Computed values

With PBEsol, we obtain for rhombohedral ordered Zn₀.₆Hg₀.₄Te (#160) (remark: doubtful: the gap is so narrow that the bands may be crossed or inverted) a calculated electronic band gap of 0.1 eV. With PBEsol, we obtain for trigonal Ca₃STe₂ (#164) (remark: without LO-TO splitting) a highest optical phonon frequency at Γ of 254 cm⁻¹. With PBEsol, we obtain for tetragonal ordered CdSn₀.₅Si₀.₅P₂ (#82) an average volume per atom of 23 A^3/atom. Calculations on MoSi4C5 (P3m1) with OFR2 yield a density of states N(E) averaged over approximately EF ± 0.2 eV of 0.163 states/eV per atom. With r2SCAN+D3(BJ)-ATM, we obtain for orthorhombic CsAlSe₂ (#40) (remark: doubtful) a harmonic average of the effective mass of holes over crystal directions of 2.770 m₀. Calculations on W2Al (I4/mmm) with LDA (remark: without LO-TO splitting) yield a highest optical phonon frequency at Γ of 351 cm⁻¹. Calculations on hexagonal Ti₃GeN₂ (#194) with r2SCAN yield an average volume per atom of 12 A^3/atom. With PET-MAD-S 1.6+D3(BJ) (machine-learned potential), we obtain for tetragonal ordered Sc₀.₅In₀.₅N (#141) (-0.75% equibiaxial strain in (001)) an E_strained − E_unstrained of 1.498 meV per atom and a direction-averaged in-plane stress σip (positive for tension) of -2.768 GPa. Calculations on trigonal CaAl₂C₂ (#164) with r2SCAN yield a C13 of 47.67 GPa, a C33 of 260.6 GPa, a C44 of 110.3 GPa, a Poisson's ratio from the Hill-averaged bulk and shear moduli of 0.158, an aggregate compressional wave velocity VP of 9.784 km s⁻¹ and a transverse sound velocity vt of the polycrystalline aggregate of 6.237 km s⁻¹. Calculations on tetragonal ordered Cd₀.₂Mg₀.₈O (#119) (+6.75% [001]/[100] shear strain) with HSE06+BSE yield an electron–hole binding energy of the lowest direct excitonic state of 0.778 eV and a lowest bright exciton energy of 2.539 eV. Calculations on tetragonal InB₃Sb₄ (#115) with MACE-MPA-0 (machine-learned potential) (remark: doubtful: it relaxed to a cell whose proportions differ from the given one's by over 8%; without LO-TO splitting) yield a highest optical phonon frequency at Γ of 470 cm⁻¹. With SCAN+rVV10, we obtain for tetragonal Ag₂LaSi₂ (#123) a heat of formation of -0.4 eV atom⁻¹. With PBEsol, we obtain for vacancy-ordered double perovskite Cs2TeBr6 (Fm-3m) a harmonic average of the effective mass of holes over crystal directions of 1.497 m₀. Calculations on trigonal Ca₂YS₃ (#164) (uniaxially strained by -1.5% along [0001]) with HSE06 yield an average volume per atom of 22 A^3/atom. Calculations on monoclinic KZrSbO₅ (#15) with SevenNet-l3i5 (machine-learned potential) (remark: without LO-TO splitting) yield a highest optical phonon frequency at Γ of 808 cm⁻¹. Calculations on tetragonal MgIn₂SnN₄ (#121) with HSE06 yield a calculated direct band gap of 1.345 eV, a harmonic average of the effective mass of holes over crystal directions of 0.319 m₀, a Voigt–Reuss–Hill shear modulus of 62.70 GPa, a modulus of elasticity (Hill average) of 163.6 GPa, a C11 of 183.8 GPa and a C12 of 114.9 GPa. Calculations on rhombohedral CaZrO₃ (#161) with PBEsol yield a direction-averaged n(0) of 2.128 and a ne − no of -0.043. In the lab, CaZrO3 (orthorhombic perovskite, Pnma) shows a refractive index of 2.06 (at 589 nm, greatest principal value). With vdW-DF3-opt2, we obtain for orthorhombic TiWCoCu (#47) an average volume per atom of 13 A^3/atom. With HSE06, we obtain for MgCdO2 (I-42d) a calculated direct band gap of 2.662 eV. With SCAN, we obtain for hexagonal Ru₂W₃C₂N₃ (#187) a heat of formation of 0.2 eV atom⁻¹. Calculations on 2H-WS₂ (uniaxially strained by +2.25% along [11-20]) with HSE06+D3(BJ) yield a calculated direct band gap of 2.109 eV. Measurements on WS2 (P63/mmc) find a smallest direct gap of 1.97 eV (roughly, as the A exciton's energy, at an unstated temperature, by spectroscopic ellipsometry, on exfoliated multilayer flakes). Calculations on tetragonal Sc₅Co₄Fe (#123) with LDA (remark: doubtful: it includes the strain energy of another functional's geometry) yield a heat of formation of -0.3 eV atom⁻¹. Calculations on Mg4ZnTe5 (R3m) with r2SCAN+D4 yield a harmonic average of the effective mass of holes over crystal directions of 0.423 m₀. With r2SCAN, we obtain for orthorhombic PbSi₃CGe₃ (#38) (+0.75% equibiaxial strain in (010)) a density of states N(E) averaged over approximately EF ± 0.2 eV of 0.238 states/eV per atom, an E_strained − E_unstrained of 0.590 meV per atom and a direction-averaged in-plane stress σip (positive for tension) of 0.701 GPa. With MACE-MPA-0 (machine-learned potential), we obtain for rhombohedral K₂B₂ZrO₆ (#166) a heat of formation of -2.8 eV atom⁻¹. With PBEsol, we obtain for monoclinic Sc₃HfZr₂P₆ (#12) a frequency of the lowest Γ-point optical mode (negative values denote imaginary frequencies) of 106.8 cm⁻¹. With r2SCAN+rVV10, we obtain for NiAgCu2 (I-4m2) a density of states N(E) averaged over approximately EF ± 0.2 eV of 0.451 states/eV per atom, a Fermi velocity averaged over the Fermi surface of 5.986 10⁵ m/s, a Drude ħω_p (rms average over x, y and z) of 6.153 eV, an intraband plasma energy for polarisation parallel to the basal plane of 6.050 eV, an intraband plasma energy for polarisation parallel to the c axis of 6.356 eV and a (ρλ)_avg over directions of 8.566 10⁻¹⁶ Ω m². Calculations on tetragonal ordered AlP₀.₇₅As₀.₂₅ (#121) with PET-OMat-S (machine-learned potential) yield a Voigt–Reuss–Hill shear modulus of 45.07 GPa, a modulus of elasticity (Hill average) of 113.5 GPa, a C11 of 120.2 GPa, a C12 of 57.72 GPa, a C13 of 57.99 GPa and a C33 of 119.6 GPa. With HSE06, we obtain for orthorhombic LaYMn₂Os₂P₄ (#21) a density of states N(E) averaged over approximately EF ± 0.2 eV of 0.339 states/eV per atom, a Voigt–Reuss–Hill shear modulus of 102.9 GPa, a modulus of elasticity (Hill average) of 248.1 GPa, a Poisson's ratio from the Hill-averaged bulk and shear moduli of 0.206, an aggregate compressional wave velocity VP of 5.576 km s⁻¹ and a transverse sound velocity vt of the polycrystalline aggregate of 3.394 km s⁻¹. Calculations on rhombohedral SrCd₂TeO₆ (#148) with DD-r2SCANH yield a calculated direct band gap of 4.468 eV. With SevenNet-0 (machine-learned potential), we obtain for tetragonal Nb₂In (#139) a heat of formation of 0.0 eV atom⁻¹. With HSE06, we obtain for tetragonal Cu₂MnSiSe₄ (#121) (-0.8% equibiaxial strain in (001)) an average volume per atom of 22 A^3/atom.